crystal & symmetry & case & theory & remark & result & lab value \\
\hline
GaSbP2 & P-4m2 & at 1.5 GPa & r²SCAN+rVV10 & - & density of states at the Fermi level 0.449 states/eV per atom; average v$_{F}$ 5.774 10⁵ m/s & - \\
FeAlO3 & R32 & - & r²SCAN & - & E$_{f}$ -2.4 eV/atom & - \\
NaLiBi2O6 & R3 & - & SevenNet-l3i5 (machine-learned potential) & - & E$_{f}$ -1.2 eV/atom & - \\
sodium indium chromium oxide (Na$_{2}$InCrO$_{4}$) & C2/m & biaxially strained by -1.5% in the (001) plane & GGA-PBE & - & largest on-site spin moment 2.836 μB; energy difference ΔE with respect to the unstrained lattice 4.069 meV atom⁻¹; mean in-plane stress σ$_{∥}$ (positive = tensile) -3.534 GPa & - \\
Sc$_{2}$Se$_{2}$Te & - & 2D sheet, under an in-plane biaxial strain of +1.2% & PBE+SOC & - & softest optical mode frequency at q = 0 (negative if unstable) 54.86 cm-1 & - \\
zinc-blende CdTe & F-43m & +2% biaxial strain in the (111) plane & GGA-PBE & without LO-TO splitting & highest phonon wavenumber at q = 0 (without LO–TO splitting) 128 cm-1 & unstrained CdTe (F-43m): highest zone-centre phonon = 141 cm⁻¹ (Raman scattering) \\
lutetium gallium oxide (LuGa$_{3}$O$_{6}$) & R3 & - & MACE-MPA-0+D3(BJ) (machine-learned potential) & - & softest optical mode frequency at q = 0 (negative if unstable) 132.5 cm-1 & - \\
GaTaC2 & P63mc & - & r²SCAN+rVV10 & - & hole eff. mass (directional harmonic avg.) 0.687 m0 & - \\
Au$_{4}$Cl$_{3}$Br & P4/mmm & - & SevenNet-0 (machine-learned potential) & without LO-TO splitting & highest phonon wavenumber at q = 0 (without LO–TO splitting) 180 cm-1 & - \\
PtNi3Si4 & Pm & +3% uniaxial strain along [010] & GGA-PBE & - & mean atomic volume 13 Å³/atom & - \\
Mn3Co3GaGe & P4mm & +2% uniaxial strain along [001] & GGA-PBE & - & total magnetic moment per atom 1.2 μB per atom & - \\
indium aluminum gallium oxide (In$_{2}$AlGaO$_{6}$) & R3 & (0001)-plane biaxial strain: -3%, cell clamped out of plane & GGA-PBE & without LO-TO splitting & highest phonon wavenumber at q = 0 (without LO–TO splitting) 694 cm-1 & - \\
ZrPtGe2 & Pmn21 & - & GGA-PBEsol & - & cell parameter a 4.074 angstrom; unit-cell parameter b 6.154 angstrom; c lattice constant 5.542 angstrom; crystallographic density D$_{x}$ 10.32 g/cm³; mean NN distance 2.586 angstrom; shortest Zr–neighbor distance in the first coordination shell 2.746 angstrom & - \\
cubic perovskite lanthanum chromium oxide & - & - & GGA-PBEsol & not the ground state & mean atomic volume 11 Å³/atom & volume = 11.86 Å³/atom (diffraction) \\
GeSc$_{2}$TiO$_{6}$ & R3 & biaxially strained by +1% in the (0001) plane & GGA-PBEsol & doubtful & hole eff. mass (directional harmonic avg.) 5.879 m0 & - \\
zirconium hafnium nitride (Zr$_{2}$HfN$_{3}$) & Immm & same cell size and shape as Zr$_{2}$TiN$_{3}$ & GGA-PBEsol & - & DOS near E$_{F}$ (about ±0.2 eV) 0.296 states/eV per atom & - \\
InAlSb2 & R3m & - & GGA-PBEsol & - & total energy with respect to the Cm structure -1.61 meV atom⁻¹ & - \\
WGeSi & I4mm & at 12 GPa & r²SCAN & without LO-TO splitting & highest phonon wavenumber at q = 0 (without LO–TO splitting) 402 cm-1 & - \\
calcium tantalum tin oxide (Ca$_{2}$TaSnO$_{6}$) & P4/mmm & - & LAK & doubtful: it includes the strain energy of another functional's geometry & E$_{f}$ -2.7 eV/atom & - \\
Zr$_{3}$Te$_{2}$S & R32 & biaxially strained by +1.6% in the (0001) plane & PET-OMat-S (machine-learned potential) & - & softest optical mode frequency at q = 0 (negative if unstable) 105.2 cm-1 & - \\
silver copper bromide (AgCuBr$_{2}$) & P3m1 & - & GFN1-xTB (tight binding) & - & electron effective mass m* 0.51 m0 & - \\
SrAl2SnO6 & R32 & - & PW91 & - & electron effective mass m* 0.24 m0 & - \\
TiGeSi & F222 & - & r²SCAN & - & E$_{f}$ -0.4 eV/atom & - \\
bismuth lutetium aluminum oxide (Bi$_{2}$LuAlO$_{6}$) & R3 & - & RPBE & - & hole eff. mass (directional harmonic avg.) 1.548 m0 & - \\
chalcopyrite CuGaSe2 & I-42d & - & GGA-PBEsol & - & mean atomic volume 22 Å³/atom & volume = 21.76 Å³/atom (293 K, diffraction) \\
Sc$_{2}$PI$_{3}$ & P4/mmm & - & GGA-PBE & - & B$_{0}$ 45 GPa & - \\
Nb-Cu-Al compound Nb$_{2}$CuAl & Pmmm & biaxially strained by -1% in the (001) plane & PET-MAD-S 1.6 (machine-learned potential) & without LO-TO splitting & highest phonon wavenumber at q = 0 (without LO–TO splitting) 350 cm-1 & - \\
Li-Rh compound LiRh & P$\bar{6}$m2 & - & SevenNet-l3i5 (machine-learned potential) & without LO-TO splitting & highest phonon wavenumber at q = 0 (without LO–TO splitting) 335 cm-1 & - \\
Ga$_{2}$B$_{2}$N$_{3}$As & Pmm2 & at p = 2 GPa & rVV10 & - & largest B–ligand distance in the first coordination shell 1.692 angstrom; dilatation ΔV/V -6.072 % & - \\
AgInO3 & R3m & - & CHGNet 0.3.0 (machine-learned potential) & - & mean atomic volume 13 Å³/atom & - \\
GeSiO$_{4}$ & Cc & - & GGA-PBE & - & electron effective mass m* 0.56 m0 & - \\
W2SSe3 & P3m1 & - & PBE+D3(BJ) & - & mean atomic volume 19 Å³/atom & - \\